DFT results

In<sub>3</sub>P<sub>2</sub>As [I-4m2, no. 119]; DFT-PBEsol; calculated band gap: 0.2 eV
RhCu<sub>2</sub>Ni [Pmm2, no. 25]; DFT-PBE; calculated band gap: 0.0 eV
bridgmanite (magnesium metasilicate) [Pnma, no. 62], (100) surface, 7.4 Å thick layer; DFT-PBEsol; calculated band gap: 3.4 eV [experiment: bulk MgSiO3 (enstatite, Pbca): band gap 8.8 eV (300 K, normal-incidence specular reflectance)]
HfGeSi<sub>4</sub>N<sub>8</sub> [Pm, no. 6]; DFT-PBEsol; calculated band gap: 2.9 eV
wurtzite cadmium oxide(10-10) surface [P6<sub>3</sub>mc, no. 186], 12.6 Å thick layer; DFT-PBEsol; calculated band gap: 0.2 eV [experiment: bulk CdO (phase not stated): band gap 0.84 eV (100 K, indirect, thermoreflectance)]
ordered GaP<sub>0.25</sub>As<sub>0.75</sub>(010) surface [Cm, no. 8], 8.0 Å thick layer; DFT-PBEsol; calculated band gap: 1.0 eV [experiment: GaP0.25As0.75 (alloy, F-43m): band gap 1.72 eV (film, photoluminescence)]
Al<sub>2</sub>GaInO<sub>6</sub> [#146]; DFT-PBE; calculated band gap: 2.9 eV
In<sub>2</sub>AsBi [P4mm, no. 99]; r2SCAN+D3(BJ); calculated band gap: 0.0 eV
Al<sub>4</sub>B<sub>2</sub>O [Cm, no. 8]; WC; calculated band gap: 0.0 eV
ScInN2, (010) film, about 8 Å thick ({110} on the underlying cubic axes), with Y for the outermost Sc; DFT (r2SCAN); calculated band gap: 0.2 eV
Mn<sub>2</sub>ZnS<sub>3</sub>(001) surface [Immm, no. 71], 21.4 Å thick layer; DFT-PBEsol (remark: not the ground state); calculated band gap: 0.0 eV
nickel [I4/mmm, no. 139]; vdW-DF-C09; calculated band gap: 0.0 eV [experiment: Ni (Fm-3m): band gap 0 eV (a metal, no gap)]
ZrSnS<sub>2</sub>Se<sub>2</sub> [Pm, no. 6], sheet, number of layers: 3; r2SCAN+rVV10; calculated band gap: 0.0 eV
Ba2InBi [Amm2], (010) surface, 5.3 Å film; PW91; calculated band gap: 0.0 eV
WTiO<sub>4</sub> [I-4m2, no. 119]; WC; calculated band gap: 0.0 eV
SnSO [Pna2<sub>1</sub>, no. 33]; hybrid DFT (HSE06); calculated band gap: 1.0 eV
Ca3NAs [Pnma], (001) surface, 10.0 Å film; PBEsol+D3; calculated band gap: 0.8 eV
3R-tungsten disulfide [R3m, no. 160], sheet, number of layers: 2; r2SCAN+D3(BJ); calculated band gap: 1.5 eV [experiment: WS2 (R3m): optical gap 2.0 eV (nanostructure, 1 layer, 295 K, photoluminescence)]
InAl<sub>2</sub>PAs<sub>2</sub>(100) surface [Imm2, no. 44], 8.2 Å thick layer; HSE06@PBE; calculated band gap: 1.9 eV
ordered Ga<sub>0.2</sub>Al<sub>0.8</sub>P(100) surface [I-4m2, no. 119], 3.9 Å thick layer; BLYP+D3; calculated band gap: 2.3 eV
TiSiGe [F222, no. 22]; vdW-DF-cx; calculated band gap: 0.0 eV
TaAsO<sub>5</sub> [C2/c, no. 15]; r2SCANh; calculated band gap: 5.0 eV
fluorite-type strontium chloride [Fm-3m, no. 225]; DFT (r2SCAN); calculated band gap: 5.9 eV [experiment: band gap 7.5 eV]
Zr<sub>2</sub>N(100) surface [P4<sub>2</sub>/mnm, no. 136], 8.1 Å thick layer; DFT-PBEsol; calculated band gap: 0.0 eV